Task: estimate the r2SCAN meta-GGA result for Sc6WO12 [R-3] (+2.4% (0001) biaxial strain).
Answer: cell volume per atom 11.8 A^3/atom
As measured, unstrained Sc6WO12 (R-3) has a volume of 11.64 Å³/atom (diffraction).

Task: estimate the HSE06 hybrid DFT result for AgCuAl2Te4 [I-4].
Answer: computed energy gap 2.08 eV

Q: What does PET-OMat-S (machine-learned potential) give for Y2Sn3 [Cmcm]?
A: The cell volume per atom is 28.6 A^3/atom.

Q: What does DFT-LDA give for Cu2O (red copper oxide) [Fm-3m]?
A: The D(E) averaged from about 0.2 eV below to about 0.2 eV above E_F is 1.318 states/eV per atom and the mean Fermi speed is 1.155 10⁵ m/s.

Task: estimate the HSE06 hybrid DFT result for Cr2AlN [P63/mmc].
Answer: D(E) averaged from about 0.2 eV below to about 0.2 eV above E_F 0.336 states/eV per atom, spin polarisation near the Fermi level -1.95 % and maximum site-projected spin moment 2.722 μ_B

Task: estimate the r2SCAN meta-GGA result for Cd2MnO3 [P-3m1].
Answer: net magnetic moment μ 0.83 μB/atom

Q: What does r²SCAN+rVV10 give for SrMgSCl2 [P2/m]?
A: The mean distance d_avg of the 6 nearest atoms from the Mg site is 2.637 Å.

Q: What does HSE06 hybrid DFT give for trirutile nickel tantalate?
A: The lowest photon energy hν with α ≥ 10 μm⁻¹ is 5.487 eV, the reflectivity at 589 nm is 13.58 %, the index of refraction n for 589 nm light is 2.167, the extinction coefficient κ (λ = 589 nm) is 0.000, the index of refraction n for 193 nm light is 2.831 and the extinction coefficient κ (λ = 193 nm) is 0.938.

Q: What does HSE06 hybrid DFT give for Ce2ZnNiN [P4/mmm]?
A: The cell volume per atom is 17.9 A^3/atom.

Q: What does r²SCAN+D3(BJ) give for Hf2NbTe6 [C2/m]?
A: The density is 7.480 g cm⁻³, the mean nearest-neighbour (NN) spacing is 2.841 Å, the unit-cell edge length a is 17.85 Å, the length of lattice vector b is 3.853 Å, the lattice constant c is 8.296 Å and the lattice angle β of the conventional cell is 108.9 °.

Task: estimate the GAM result for RbOsBr6 [R-3m] (under 1 GPa pressure).
Answer: net magnetic moment μ 0.38 μB/atom

Q: What does r²SCAN+D3(BJ) give for GaAlSb2 [P6_3mc]?
A: The density is 5.114 g cm⁻³, the mean nearest-neighbour (NN) spacing is 2.646 Å, the unit-cell edge length a is 4.257 Å, the lattice constant c is 14.08 Å and the average first-shell bond length around the Sb site is 2.652 Å.

Task: estimate the GGA-PBEsol result for NpCl3 [P63/m] (remark: doubtful: the gap is so narrow that the bands may be crossed or inverted).
Answer: computed energy gap 0.07 eV

Task: estimate the r2SCAN meta-GGA result for Bi3RuFe2O9 [P-3m1].
Answer: cell volume per atom 12.5 A^3/atom

Q: What does SevenNet-l3i5 (machine-learned potential) give for Ag3NpO4 [Fmmm] (remark: without LO-TO splitting)?
A: The highest-frequency Γ mode without LO–TO splitting is 522 cm^-1.

Task: estimate the EV93 result for Mg2SnSiN4 [I-42m] (under 4.5 GPa pressure).
Answer: orientationally averaged effective hole mass (harmonic average) 1.446 mₑ

Q: What does PBEsol+SOC give for YAg2Al2 [I4/mmm]?
A: The D(E) averaged from about 0.2 eV below to about 0.2 eV above E_F is 0.527 states/eV per atom.

Task: estimate the r2SCAN meta-GGA result for cinnabar-type cadmium(II) telluride.
Answer: computed E_g^dir 0.700 eV
Experimentally, CdTe (F-43m) has a band gap of 1.45 eV (298 K).

Q: What does B3LYP give for As2Se3 (diarsenic triselenide) [C2/m] (under 4.5 GPa pressure)?
A: The computed energy gap is 1.15 eV.
Measurements on As2Se3 (amorphous) at ambient pressure find an optical gap of 1.8 eV (approximate).

Q: What does HSE06 hybrid DFT give for Zn8S3O2SeTe2 [Pmm2]?
A: The computed energy gap is 0.00 eV.

Q: What does r²SCAN+D3(BJ) give for C18H14O2Se2 [P-1] (+3% equibiaxial strain in (001), other strain components zero) (remark: doubtful)?
A: The orientationally averaged effective hole mass (harmonic average) is 1.436 mₑ.

Task: estimate the r²SCAN0 result for SrAuO2 [C2/m] (ε = -1.5% along [010], all other strain components zero).
Answer: computed energy gap 3.88 eV

Task: estimate the rev-vdW-DF2 result for HoSCl [Pmmn] (at 2 GPa).
Answer: maximum first-shell bond length around sulfur 2.717 Å and relative change in volume ΔV/V_0 -6.130 %

Q: What does r2SCAN meta-GGA give for RbScGaF7 [Imma]?
A: The formation energy from the elements is -3.48 eV per atom.

Q: What does HSE06 hybrid DFT give for WMoO6 [R3m]?
A: The CBM effective mass is 0.84 mₑ.

Q: What does HSE06 hybrid DFT give for Rh2CoAs [I4/mmm] (fixed Rh2CoSb cell)?
A: The D(E) averaged from about 0.2 eV below to about 0.2 eV above E_F is 0.271 states/eV per atom, the spin polarisation near the Fermi level is 3.97 % and the maximum site-projected spin moment is 2.412 μ_B.

Task: estimate the GGA-PBEsol result for Sr3Ga3Ge2TaO14 [P321] (remark: doubtful).
Answer: orientationally averaged effective hole mass (harmonic average) 3.160 mₑ

Task: estimate the r2SCAN meta-GGA result for LaAuTe2 [R-3m].
Answer: cell volume per atom 30.9 A^3/atom

Q: What does PET-OMAD-S+D3(BJ) (machine-learned potential) give for wurtz-stannite AgCd2GaS4 (uniaxially strained by -3.6% along [001])?
A: The cell volume per atom is 21.9 A^3/atom.
Experimentally, unstrained AgCd2GaS4 (Pmn21) has a volume of 23.30 Å³/atom (293 K, diffraction).

Task: estimate the SevenNet-0 (machine-learned potential) result for OsMn2Al3 [P4/mmm].
Answer: elastic constant C44 82.31 GPa and ν (Hill average) 0.316

Q: What does GW (G0W0 from HSE06) give for HfSn2PtS8 [P3m1] (+3.6% (0001) biaxial strain)?
A: The lowest photon energy hν with α ≥ 10 μm⁻¹ is 2.314 eV, the reflectivity at 589 nm is 30.23 %, the index of refraction n for 589 nm light is 3.441, the extinction coefficient κ (λ = 589 nm) is 0.066, the index of refraction n for 193 nm light is 2.637 and the extinction coefficient κ (λ = 193 nm) is 1.872.

Q: What does r2SCAN meta-GGA give for Ag3Sn [Imm2]?
A: The computed energy gap is 0.00 eV.
Measurements on Ag3Sn (Pmmn) find a band gap of 0 eV (a metal, no gap).